Simulation summary

Q: What does DFT-PBEsol give for Cr3Au5 (space group Cmmm, No. 65) (-1.5% biaxial strain in the (001) plane) (remark: not the ground state)?
A: The average DOS within approximately ±0.2 eV of the Fermi level is 0.779 states/eV per atom, the spin polarisation in the vicinity of the Fermi level is 41.66 %, the maximum spin magnetic moment on a single atom is 3.554 μ_B, the strain energy is 4.490 meV atom⁻¹ and the half-trace of the in-plane stress tensor (compression negative) is -2.973 GPa.

Task: estimate the hybrid DFT (HSE06) result for Bi3O (space group P6_3/mcm, No. 193) (remark: doubtful).
Answer: average DOS within approximately ±0.2 eV of the Fermi level 0.285 states/eV per atom

Task: estimate the vdW-DF3-opt1 result for RhAlCu2 (space group Pmm2, No. 25) (-3% biaxial strain in the (001) plane).
Answer: average DOS within approximately ±0.2 eV of the Fermi level 0.404 states/eV per atom

Task: estimate the DFT-PBEsol result for CeAuGe (space group P63mc) (-1.6% biaxial strain in the (11-20) plane) (remark: doubtful: the average over energy may be far from the value at the Fermi level itself, and can even change the other way).
Answer: average DOS within approximately ±0.2 eV of the Fermi level 2.644 states/eV per atom

Task: estimate the SCAN result for WSbBi (space group I4/mmm) (+1.6% uniaxial strain along [001]).
Answer: average DOS within approximately ±0.2 eV of the Fermi level 0.406 states/eV per atom

Q: What does SCAN give for α-Ta2C (space group P-3m1)?
A: The average DOS within approximately ±0.2 eV of the Fermi level is 0.233 states/eV per atom.

Task: estimate the hybrid DFT (HSE06) result for CdSnBi2 (space group Pmmn, No. 59).
Answer: average DOS within approximately ±0.2 eV of the Fermi level 0.388 states/eV per atom

Task: estimate the DFT-PBEsol result for L12 TiCo3 (-3% biaxial strain in the (110) plane) (remark: doubtful).
Answer: average DOS within approximately ±0.2 eV of the Fermi level 1.281 states/eV per atom and strain energy 16.88 meV atom⁻¹

Q: What does LDA (VWN) give for SrAuAs (space group P-6m2, No. 187) (+2.4% biaxial strain in the (0001) plane, other dimensions held)?
A: The average DOS within approximately ±0.2 eV of the Fermi level is 0.206 states/eV per atom and the average Fermi velocity is 3.660 10⁵ m/s.

Q: What does vdW-DF-cx give for Ti4Ru5Al (space group P4/mmm, No. 123)?
A: The average DOS within approximately ±0.2 eV of the Fermi level is 0.247 states/eV per atom.

Q: What does HSEsol give for TiCoNiCu (space group Pmmm)?
A: The average DOS within approximately ±0.2 eV of the Fermi level is 0.138 states/eV per atom, the GH is 99.27 GPa, the Hill-averaged Young's modulus is 258.6 GPa, the Poisson's ratio (Voigt–Reuss–Hill average) is 0.303, the polycrystalline longitudinal sound velocity is 6.428 km s⁻¹ and the transverse elastic wave velocity in the polycrystal is 3.420 km s⁻¹.

Task: estimate the revTPSS result for W2SeTe3 (space group Pm).
Answer: average DOS within approximately ±0.2 eV of the Fermi level 0.206 states/eV per atom

Q: What does DFT (LDA) give for Ir2TiGa (space group Fm-3m, No. 225) (on the lattice of Ir2ZnGa)?
A: The average DOS within approximately ±0.2 eV of the Fermi level is 1.304 states/eV per atom and the average Fermi velocity is 1.953 10⁵ m/s.

Experimentally, NbCo2Al (Fm-3m) at ambient pressure has an ordered moment of 0.67 μB (for Co).
Q: What does DFT (r2SCAN) give for Heusler NbCo2Al (space group Fm-3m, No. 225) (at 2 GPa)?
A: The average DOS within approximately ±0.2 eV of the Fermi level is 0.211 states/eV per atom, the average Fermi velocity is 4.630 10⁵ m/s, the spin polarisation in the vicinity of the Fermi level is 99.98 % and the maximum spin magnetic moment on a single atom is 1.181 μ_B.

Task: estimate the DFT (r2SCAN) result for NbWMoSe6 (space group Cm, No. 8) (-3% biaxial strain in the (010) plane).
Answer: average DOS within approximately ±0.2 eV of the Fermi level 0.392 states/eV per atom

Task: estimate the DFT-PBEsol result for 4H-Ag (+1.5% shear strain between [1-100] and [11-20]).
Answer: average DOS within approximately ±0.2 eV of the Fermi level 0.271 states/eV per atom, average Fermi velocity 13.69 10⁵ m/s, strain energy 0.258 meV atom⁻¹ and τ 0.408 GPa